According to CHGNet 0.3.0 (machine-learned potential), ordered Pd2In0.5Ga0.5Al2 (C2/m, #12) (under uniaxial strain of -1% in the [001] direction) (remark: doubtful: it relaxed to a cell whose proportions differ from the given one's by over 8%) has a mean atomic volume of 17 A^3/atom.

At the hybrid DFT (HSE06) level, Cs2ZnGeTe4 (I-42m) shows a mean atomic volume of 38 A^3/atom.

At the hybrid DFT (HSE06) level, Rh2PtCoAl4 (R-3m) shows a mean atomic volume of 13 A^3/atom.

At the PET-OMat-S (machine-learned potential) level, BaAgCu (P-6m2) shows a mean atomic volume of 28 A^3/atom.

At the PET-OMat-S (machine-learned potential) level, In2AlGaP2Sb2 (Pm) shows a mean atomic volume of 28 A^3/atom.

At the rVV10 level, Ge3S4Se2 (P3m1) shows a mean atomic volume of 22 A^3/atom.

At the DFT (PBEsol) level, HfV3C4 (Pm-3m) shows a mean atomic volume of 10 A^3/atom.

At the optB88-vdW level, ordered Mg0.5Zn0.5O (P4/nmm, #129) (pressure: 3 GPa) shows a mean atomic volume of 10 A^3/atom.

At the PET-MAD-S 1.6 (machine-learned potential) level, YAgSSe (R-3m, #166) shows a mean atomic volume of 23 A^3/atom.

At the TPSS level, TiN (P63/mmc, #194) shows a mean atomic volume of 11 A^3/atom. As measured, TiN (Fm-3m) has a volume of 9.51 Å³/atom (diffraction).

According to hybrid DFT (HSE06), BaZn2Al (R-3m, #166) has a mean atomic volume of 26 A^3/atom.

According to GFN1-xTB (tight binding), AlB4N5 (R3m) (at 5 GPa) has a mean atomic volume of 7 A^3/atom.

At the DFT-LDA level, Sc2RuIr (Fm-3m) shows a mean atomic volume of 16 A^3/atom.

According to MACE-MPA-0 (machine-learned potential), ZnIn2SnO6 (R3, #146) (under uniaxial strain of -2.4% in the [0001] direction) has a mean atomic volume of 12 A^3/atom.

According to hybrid DFT (HSE06), In2Cu (C2/c, #15) has a mean atomic volume of 21 A^3/atom.

According to mBEEF, PtNi2Si4 (R-3m, #166) (pressure: 9 GPa) has a mean atomic volume of 13 A^3/atom.

At the DFT (PBEsol) level, RbTlCu2I4 (I222, #23) shows a mean atomic volume of 36 A^3/atom.

According to TM, BaPtSi3 (I4mm, #107) has a mean atomic volume of 19 A^3/atom.

At the r²SCAN+SOC level, Hf4AuN2S (P-6m2, #187) shows a mean atomic volume of 15 A^3/atom.

According to PET-OMat-S (machine-learned potential), InBAl3Sb5 (Imm2) has a mean atomic volume of 29 A^3/atom.

At the DFT (PBEsol) level, Na2InAlSe2S2 (C2) shows a mean atomic volume of 26 A^3/atom.

At the DFT (PBEsol) level, TiGeO4 (I-4m2, #119) (biaxially strained by -3% in the (001) plane) shows a mean atomic volume of 11 A^3/atom.

According to rVV10, Nb4SiGe3Se4 (I-42m) has a mean atomic volume of 20 A^3/atom.

According to DFT (PBEsol), NaSbS2 (R3m, #160) has a mean atomic volume of 23 A^3/atom. In the lab, NaSbS2 (P-1) shows a volume of 23.95 Å³/atom (diffraction).